First-principles data

With G₀W₀@r2SCAN, we obtain for Sb2SeS2 (space group Pnma) (start: r²SCAN) a least direct gap by G0W0 from r2SCAN of 0.57 eV and an excess of the least direct gap over the band gap by G0W0 from r2SCAN of 0.22 eV. As measured, Sb2SeS2 (alloy, Pnma) has a band gap of 1.42 eV (film, optical transmission). With G₀W₀@r2SCAN, we obtain for As2Te2S (space group R-3m) (start: r²SCAN) a least direct gap by G0W0 from r2SCAN of 1.02 eV and an excess of the least direct gap over the band gap by G0W0 from r2SCAN of 0.08 eV. Calculations on LaSnSbO6 (space group P312) (start: r²SCAN) with G₀W₀@r2SCAN yield a least direct gap by G0W0 from r2SCAN of 5.91 eV and an excess of the least direct gap over the band gap by G0W0 from r2SCAN of 0.15 eV. With G₀W₀@r2SCAN, we obtain for AcN (space group P63mc) (start: r²SCAN) a least direct gap by G0W0 from r2SCAN of 1.61 eV and an excess of the least direct gap over the band gap by G0W0 from r2SCAN of 0.65 eV. Calculations on chalcopyrite ZnSiAs2 (space group I-42d) (start: r²SCAN) with G₀W₀@r2SCAN yield a least direct gap by G0W0 from r2SCAN of 1.93 eV and an excess of the least direct gap over the band gap by G0W0 from r2SCAN of 0.00 eV. As measured, it has a smallest direct gap of 2.12 eV (chalcopyrite, 300 K, A transition, pseudodirect material). Calculations on wolframite InTaO4 (start: r²SCAN) with G₀W₀@r2SCAN yield a least direct gap by G0W0 from r2SCAN of 5.97 eV and an excess of the least direct gap over the band gap by G0W0 from r2SCAN of 0.20 eV. Calculations on 2H-MoTe2 (space group P63/mmc) (start: r²SCAN) with G₀W₀@r2SCAN yield a least direct gap by G0W0 from r2SCAN of 1.28 eV and an excess of the least direct gap over the band gap by G0W0 from r2SCAN of 0.22 eV. In the lab, MoTe2 (P63/mmc) shows a smallest direct gap of 1.06 eV (spectroscopic ellipsometry). With G₀W₀@r2SCAN, we obtain for YBiSe3 (space group R3m) (start: r²SCAN) a least direct gap by G0W0 from r2SCAN of 1.74 eV and an excess of the least direct gap over the band gap by G0W0 from r2SCAN of 0.00 eV. Calculations on Mg6SiO8 (space group Fm-3m) (start: r²SCAN) with G₀W₀@r2SCAN yield a least direct gap by G0W0 from r2SCAN of 8.47 eV and an excess of the least direct gap over the band gap by G0W0 from r2SCAN of 0.02 eV.